Calculated properties

[r2SCAN] Cs₄BiVCl₁₂ (R-3m, No. 166) (remark: doubtful): density of states within about 0.4 eV of the Fermi energy = 0.321 states/eV per atom, near-E_F spin polarization = 54.26 %
[PW91] SrCaTi₂O₆ (Cmcm, No. 63), +2% biaxial strain in the (001) plane (remark: doubtful): m_e* = 0.74 m_0
[PBEsol] Fe₂C (Pnnm, No. 58), +3% biaxial strain in the (100) plane: a-axis lattice constant = 4.124 Å, b-axis lattice constant = 4.781 Å, length of lattice vector c = 2.888 Å, density = 7.216 g/cc, average nearest-neighbor distance = 1.926 Å, shortest C–neighbor distance in the first coordination shell = 1.926 Å; vs measured: Fe2C (Pnnm): a = 4.318 Å (nanostructure, quoted experiment, on the paper's own axes); unstrained Fe2C (phase not stated): density = 7.185 g/cm³ (X-ray)
[PBEsol] NbCo2 (Fd-3m): density of states at the Fermi level = 1.488 states/eV per atom
[PET-MAD-S 1.6 (machine-learned potential)] Sn₃Si₅ (P3m1, No. 156): bulk modulus B = 63 GPa
[PBEsol] α-cristobalite-like CO₂, at 4 GPa: a-axis lattice constant = 3.988 Å, length of lattice vector c = 5.503 Å, density = 3.340 g/cc, average nearest-neighbor distance = 1.367 Å, mean distance between the carbon site and the 4 closest atoms = 1.388 Å; vs measured: CO2 (dry ice, Pa-3) at ambient pressure: density = 1560 kg/m³
[LDA] CrPC (R-3m, No. 166): calculated band gap E_g = 0.00 eV
[rigid-ion Morse (force field)] ZrO2 (P42/nmc), -1.2% uniaxial strain along [001] (remark: doubtful: this method may have relaxed the cell to another structure than the given one): strain-induced change in total energy = 3.210 meV per atom, axial stress under uniaxial loading (tensile positive) = -7.815 GPa
[PBE+D3(BJ)] WMoSe₄ (Pmma, No. 51): lowest zone-center optical phonon frequency (negative if imaginary) = 28.00 cm^-1
[HSE06@PBE] Mg3ZnS3Se (Pmm2), -3% biaxial strain in the (001) plane, other dimensions held: calculated band gap E_g = 3.84 eV
[PBE] SrAl₃Ga (Cmmm, No. 65): formation energy = -0.30 eV/atom
[MACE-MPA-0+D3(BJ) (machine-learned potential)] cubic HfO₂ (Fm-3m, No. 225): energy relative to the P21/c phase = 55.07 meV per atom
[HSE06@PBE] K2NaAlF6 (Fm-3m): calculated band gap E_g = 9.08 eV
[r2SCAN] wurtzite CdS, +4.5% shear strain between [11-20] and [0001]: lowest zone-center optical phonon frequency (negative if imaginary) = 42.31 cm^-1
[r2SCAN] BaPr2MnO5 (P4/mbm) (remark: 4f levels left out): calculated lowest unoccupied minus highest occupied band energy on the Brillouin-zone sampling grid (can exceed the band gap, 0 if smaller than 0.1 eV) = 1.59 eV
[PBE] Co₂ZnC (Fm-3m, No. 225): formation energy = 0.92 eV/atom